DFT results

## In5P2As3 (I-4m2)
DFT (r2SCAN) results
a: 4.265 Å
c-axis lattice parameter: 30.09 Å
calculated density: 5.224 g cm⁻³
mean nearest-neighbour distance: 2.604 Å

## ReMo3SSe7 (P3m1)
DFT (LDA) results
net spin moment: 0.01 μ_B/atom

## SrPbBi2 (P4/mmm)
DFT-PBEsol results
lowest optical-branch frequency at the BZ center (negative for an imaginary mode): 42.05 cm-1

## IrCo5 (P-62m)
r2SCAN+rVV10 results
net spin moment: 1.61 μ_B/atom

## SrCo2Ga5 (Immm)
PET-OMat-S (machine-learned potential) results
VRH shear modulus G: 34.69 GPa
Young's modulus (Voigt–Reuss–Hill average): 88.64 GPa
Hill-averaged Poisson ratio: 0.278
longitudinal sound velocity v_l (polycrystalline): 4.182 km/s
speed of sound (shear waves, polycrystal): 2.321 km/s
Debye temperature (elastic): 294.4 K

## MnPt7 (I4/mmm), +1% uniaxial strain along [110]
PET-OMat-S (machine-learned potential) results
energy relative to the unstrained structure: 0.867 meV/atom
uniaxial stress σ (positive in tension): 1.734 GPa

## tetrafluoromethane phase II, at 4 GPa
HSE06+D3 results
volume: 10.5 Å³/atom
measured: CF4 (C2/c) at ambient pressure: volume = 13.32 Å³/atom (diffraction)

## SrCaPtCuAl4 (C2), Amm2 order
hybrid DFT (HSE06) results
electronic density of states near the Fermi level (within about 0.4 eV): 0.360 states/eV per atom